Calculated properties

γ-TiAl
functional: OFR2
stiffness matrix element C33: 187 GPa
stiffness matrix element C44: 123 GPa
stiffness matrix element C66: 48.2 GPa

1T-TiSe2
functional: DFT (LDA)
stiffness matrix element C33: 65.3 GPa
stiffness matrix element C44: 22.7 GPa
stiffness matrix element C66: 48.7 GPa
observed: C33 39 GPa (trigonal, single crystal, inelastic neutron scattering), C44 14.3 GPa, C66 39 GPa (trigonal, single crystal, inelastic neutron scattering)

infinite-layer LaNiO2
functional: hybrid DFT (HSE06)
stiffness matrix element C33: 269 GPa
stiffness matrix element C44: 40.7 GPa
stiffness matrix element C66: 93.8 GPa

Ca4LaO(BO3)3 (No. 8)
functional: rev-vdW-DF2
stiffness matrix element C33: 154 GPa
stiffness matrix element C44: 31.2 GPa
stiffness matrix element C66: 46.1 GPa

magnetite (Fe3O4) (No. 227)
functional: DFT (PBE)
stiffness matrix element C33: 232 GPa
stiffness matrix element C44: 60.6 GPa
stiffness matrix element C66: 60.6 GPa
observed: C44 98.7 GPa (magnetite, spinel, single crystal, 298 K)

monoclinic Cu2GeS3
functional: r²SCAN+D4
stiffness matrix element C33: 147 GPa
stiffness matrix element C44: 30.9 GPa
stiffness matrix element C66: 42.8 GPa

CoSb3 skutterudite
functional: HSE06+D3
stiffness matrix element C33: 237 GPa
stiffness matrix element C44: 64.6 GPa
stiffness matrix element C66: 64.6 GPa

LaB6 (No. 221)
functional: PBE0
stiffness matrix element C33: 496 GPa
stiffness matrix element C44: 88.2 GPa
stiffness matrix element C66: 88.2 GPa
observed: C44 90.1 GPa (single crystal, 300 K, sound velocity)

chrysoberyl (BeAl2O4)
functional: r²SCAN+rVV10
stiffness matrix element C33: 537 GPa
stiffness matrix element C44: 151 GPa
stiffness matrix element C66: 151 GPa

SmScO3 (No. 62)
functional: optB86b-vdW
stiffness matrix element C33: 284 GPa
stiffness matrix element C44: 85.1 GPa
stiffness matrix element C66: 104 GPa

UO2 (Fm-3m)
functional: r²SCAN+rVV10
stiffness matrix element C33: 376 GPa
stiffness matrix element C44: 69.7 GPa
stiffness matrix element C66: 69.7 GPa
observed: C44 64.1 GPa (fluorite, single crystal)

DyVO4 (I41/amd)
functional: DFT (LDA)
stiffness matrix element C33: 353 GPa
stiffness matrix element C44: 47.9 GPa
stiffness matrix element C66: 16.9 GPa
observed: C66 15 GPa

D03 Fe3Ga (No. 225)
functional: optB88-vdW
stiffness matrix element C33: 186 GPa
stiffness matrix element C44: 128 GPa
stiffness matrix element C66: 128 GPa

hcp Sc (P63/mmc)
functional: revTPSS
stiffness matrix element C33: 107 GPa
stiffness matrix element C44: 31.3 GPa
stiffness matrix element C66: 33.1 GPa
observed: C33 107 GPa (single crystal), C44 27.2 GPa (α, close-packed hexagonal, single crystal, 300 K), C66 26.8 GPa (hcp, single crystal, 298 K)

C49 ZrSi2
functional: vdW-DF2
stiffness matrix element C33: 228 GPa
stiffness matrix element C44: 78.1 GPa
stiffness matrix element C66: 81.1 GPa

sillenite Bi12SiO20
functional: DFT (LDA)
stiffness matrix element C33: 145 GPa
stiffness matrix element C44: 29.7 GPa
stiffness matrix element C66: 29.7 GPa
observed: C44 24.7 GPa (cubic, single crystal, 298 K)

CaCu5-type LaNi5
functional: rev-vdW-DF2
stiffness matrix element C33: 270 GPa
stiffness matrix element C44: 64.2 GPa
stiffness matrix element C66: 49.2 GPa
observed: C33 230 GPa (hexagonal), C44 59.9 GPa (hexagonal)

rock-salt KBr
functional: vdW-DF3-opt2
stiffness matrix element C33: 43.2 GPa
stiffness matrix element C44: 5.0 GPa
stiffness matrix element C66: 5.0 GPa
observed: C44 5.1 GPa (cubic, single crystal, 298 K)

hexagonal ReB2
functional: B3LYP
stiffness matrix element C33: 1038 GPa
stiffness matrix element C44: 254 GPa
stiffness matrix element C66: 250 GPa
observed: C33 1023 GPa (hexagonal ReB2 type, 295 K, resonant ultrasound spectroscopy), C44 269 GPa (hexagonal ReB2 type, 295 K, resonant ultrasound spectroscopy), C66 241 GPa (hexagonal ReB2 type, 295 K, resonant ultrasound spectroscopy)

hexagonal ZnS
functional: hybrid DFT (HSE06)
stiffness matrix element C33: 143 GPa
stiffness matrix element C44: 29.1 GPa
stiffness matrix element C66: 33.5 GPa
observed: C33 140 GPa (single crystal, ultrasonic), C44 28.6 GPa, C66 32.4 GPa

Cr (No. 229)
functional: DFT (r2SCAN)
stiffness matrix element C33: 305 GPa
stiffness matrix element C44: 108 GPa
stiffness matrix element C66: 108 GPa
observed: C44 100.7 GPa (bcc, 300 K)

rock-salt SrTe (Fm-3m)
functional: DFT (r2SCAN)
stiffness matrix element C33: 82.6 GPa
stiffness matrix element C44: 16.4 GPa
stiffness matrix element C66: 16.4 GPa

Bi4Ge3O12 (I-43d)
functional: revPBE+D3
stiffness matrix element C33: 117 GPa
stiffness matrix element C44: 40.5 GPa
stiffness matrix element C66: 40.5 GPa
observed: C44 43.6 GPa (single crystal, 298 K)

Cr2O3 (R-3c)
functional: vdW-DF3-opt2
stiffness matrix element C33: 338 GPa
stiffness matrix element C44: 148 GPa
stiffness matrix element C66: 87.0 GPa
observed: C33 362 GPa (single crystal), C44 159 GPa (single crystal)